DFT results

anatase hafnium oxide; PBE0; calculated band gap: 6.80 eV [experiment: HfO2 (phase not stated): band gap = 5.6 eV]
FeNi6Al [P4/mmm]; GGA-PBE; mean density of states in a window of roughly ±0.2 eV centred on EF: 0.787 states/eV per atom; DOS spin polarization near EF: -46.20 %; maximum local spin moment: 2.861 Bohr magnetons
AlTaTe4 [P-6m2]; GGA-PBEsol; mean density of states in a window of roughly ±0.4 eV centred on EF: 0.635 states/eV per atom
GeSi2 [C2/m], (001) biaxial strain, ε = +1.5%; GFN1-xTB (tight binding); calculated band gap: 0.32 eV
Cd3MgZn2O6 [P31m]; r²SCAN; average electron effective mass: 0.17 m_0
Ag3Sb [Pmmn], +3% biaxial strain in the (010) plane; PET-MAD-S 1.6 (machine-learned potential); mean atomic volume: 19.9 Å³/atom [experiment: unstrained Ag3Sb (Pmmn): volume = 19.03 Å³/atom (diffraction)]
ordered Si0.5Ge0.5 [P3m1]; Tersoff (force field) (remark: without LO-TO splitting); top zone-centre optical mode: 503 cm^-1 [experiment: Si0.5Ge0.5 (diamond-type random alloy, Fd-3m): highest zone-centre phonon = 490 cm⁻¹ (film, 300 K, Raman scattering)]
alpha-tin selenide [Pnma]; HSE; calculated band gap: 1.07 eV [experiment: band gap = 0.83 eV (orthorhombic Pnma layered, 295 K, near-infrared absorption spectroscopy)]
ordered Mg0.25Zn0.75O [Amm2], -3% [010] uniaxial strain; CHGNet 0.3.0 (machine-learned potential); strain-induced change in total energy: 2.990 meV atom⁻¹; uniaxial stress σ (positive in tension): -2.499 GPa
Rb2TaNbO6 [Pmm2], at 10 GPa; r²SCAN; calculated direct band gap: 2.414 eV
La2GaInO6 [R-3]; MACE-MPA-0 (machine-learned potential) (remark: without LO-TO splitting); top zone-centre optical mode: 629 cm^-1
Cu2AlGaO4 [P312]; MACE-MPA-0 (machine-learned potential); mean atomic volume: 10.9 Å³/atom
Hg6SSe4Te [P3m1], using the Cd6SSe4Te cell parameters; MACE-MPA-0 (machine-learned potential); bulk modulus B: 43 GPa
ordered Sn0.5Ge0.5Se [R-3m], +3.6% [11-20] uniaxial strain; r²SCAN; strain-induced change in total energy: 7.315 meV atom⁻¹; uniaxial stress σ (positive in tension): 2.639 GPa
ordered TiSi0.5Ge0.5 [Pmma], (010) biaxial strain, ε = +1%; WC; mean density of states in a window of roughly ±0.2 eV centred on EF: 0.541 states/eV per atom
Al2B2N2AsP [P-6m2], strained +3.6% in shear between [11-20] and [0001]; MACE-MPA-0+D3(BJ) (machine-learned potential) (remark: doubtful: it relaxed to a cell whose proportions differ from the given one's by over 8%); strain-induced change in total energy: 0.741 meV atom⁻¹; shear stress component: 0.492 GPa